First-principles data

GeSi2 (No. 164), neutral Va_Ge center, Si-rich limit, 24-atom supercell under +1% (0001) biaxial strain ({111} of the parent cubic lattice); rSCAN (remark: doubtful); defect formation energy: 3.63 eV
NaTaN2(11-20) slab (No. 166), 7.8 Å thick layer; GGA-PBEsol; computed band gap: 0.84 eV
SnGeSeTe (No. 160), Sb_Te center, 1 out of 7; GGA-PBE (remark: doubtful); substitution energy: 0.77 eV
PtCoCu6 (P4/mmm); PET-OMat-S (machine-learned potential); volume: 12.2 Å³/atom
zincblende mercury(II) telluride(110) slab, 7.1 Å thick layer; optB88-vdW; computed band gap: 1.01 eV; vs lab value: bulk HgTe (F-43m): band gap = 0 eV (a semimetal, at an unstated temperature)
TiVP2S6 (No. 5), freestanding sheet, 1L; PBE+D3(BJ) (remark: doubtful); net moment: 0.10 μB/atom
WS2 (P63/mmc), sheet, 3 layers; DFT-LDA; electron affinity: 4.31 eV; vs lab value: WS2 (R3m): electron affinity = 3.62 eV (film, 1 layer, inverse photoemission with UPS)
nickel monoboride (No. 63), neutral Va_Ni center, 24-atom host supercell; GGA-PBEsol; mean outward shift of the defect site's first shell of neighbours: -0.010 Å; largest shift of a host atom: 0.083 Å